DFT results

Heusler Ni2MnGe (Fm-3m) was studied in PBE with spin-orbit coupling in second variation, where its PBE orbital magnetic moment of the most magnetic atom equals 0.018 μB.

Within DFT-r2SCAN, AlAuCd (P4/nmm) is found to have a D_calc of 9.15 g cm⁻³, an E_hull (compound itself excluded from the hull) of 15 meV per atom, a cohesive energy per atom of 3.02 eV/atom and a Fermi-level density of states of 0.34 per eV per atom.

Within DFT-HSE06, Ba6Mn2PdTe3O18 (P-3m1) is found to have a theoretical VBM–CBM gap of 1.70 eV.

Within DFT-HSE06, KSe3Ta (P6_3mc) is found to have a theoretical E_g (direct) of 0.22 eV.

Within DFT-r2SCAN, CMn2SnTh (Cmcm) is found to have an atomic volume of 18.4 Å³ per atom.

pyrite-type ruthenium disulfide (Pa-3) was studied in DFT-r2SCAN, where its D_calc equals 6.14 g cm⁻³, its E_hull (compound itself excluded from the hull) equals -413 meV per atom and its cohesive energy per atom equals 4.77 eV/atom. Measurements on it find a density of 6.14 g/cm³ (C2 type) and a cohesive energy of 4.87 eV per atom (heats of formation).

CdH4Na2 (Fddd) was studied in DFT-PBE, where its atomic volume equals 14.8 Å³ per atom.

double perovskite Ca2FeO6Os was studied in DFT-r2SCAN, where its atomic volume equals 11.3 Å³ per atom.

Within DFT-r2SCAN, BCeNi4 (P6/mmm) is found to have a largest atom-resolved magnetic moment of 0.36 μB, a volume magnetization μ_0M of 0.00 T, a magnitude of the spin polarization at the Fermi level of 0.0 % and an energy of the lowest non-ferromagnetic order relative to the ferromagnetic state of -2 meV per magnetic atom.

Within DFT-PBE, CoLa2O6Sc (P2_1/c) is found to have an E_form of -2.86 eV/atom.

Within DFT-r2SCAN, Os5SiV3 (P-31m) is found to have an E_form of -0.28 eV/atom.

Within r²SCAN+rVV10, CIN2Y (P2_1/m) is found to have an E_form of -1.09 eV/atom.

InBr (indium(I) bromide) (Pnma) was studied in DFT-PBE, where its E_form equals -0.69 eV/atom. Experiment gives InBr (Cmcm) a formation enthalpy of -173.6 kJ/mol (298 K).

AgVO3 (C2/m) was studied in DFT-PBE, where its atomic volume equals 59.2 Å³ per atom. Experiment gives AgVO3 (C2/c) a volume of 14.08 Å³/atom (diffraction).

Within DFT-r2SCAN, BaCo3O6 (P6_3/m) (remark: the magnetic order is undecided) is found to have a largest atom-resolved magnetic moment of 0.42 μB, a volume magnetization μ_0M of 0.00 T and an energy of the lowest non-ferromagnetic order relative to the ferromagnetic state of 0.0 meV per magnetic atom.

Within DFT-r2SCAN, Co7Fe5Si8 (P2/m) is found to have a theoretical VBM–CBM gap of 0.00 eV.

Within DFT-PBE, K3Mo2Cl9 (potassium nonachlorodimolybdate(III)) (R3) is found to have a D_calc of 2.65 g cm⁻³, an E_hull (compound itself excluded from the hull) of 13 meV per atom and a cohesive energy per atom of 3.43 eV/atom.

Ba2BiGdO6 (R-3) was studied in DFT-r2SCAN, where its D_calc equals 7.57 g cm⁻³, its E_hull (compound itself excluded from the hull) equals -87 meV per atom and its cohesive energy per atom equals 5.37 eV/atom.

Within DFT-r2SCAN, BaC2Ni (Amm2) is found to have a theoretical E_g (direct) of 0.51 eV.

La3BiSe3 (Cc) was studied in r²SCAN+rVV10, where its E_form equals -2.04 eV/atom.

Within DFT-PBE, Os7Ir2Cu (P-6m2) is found to have a net spin moment of 0.00 μ_B/atom.

Within r²SCAN+rVV10, AgO6Se2Tl3 (P-3m1) is found to have an atomic volume of 18.5 Å³ per atom.

Within DFT-HSE06, BrLuO4Y2 (P4/mmm) is found to have an E_form of -3.31 eV/atom.

Al3RuSm2 (P6_3/mmc) (nonmagnetic calculation) was studied in DFT-PBE, where its E_form equals -0.56 eV/atom.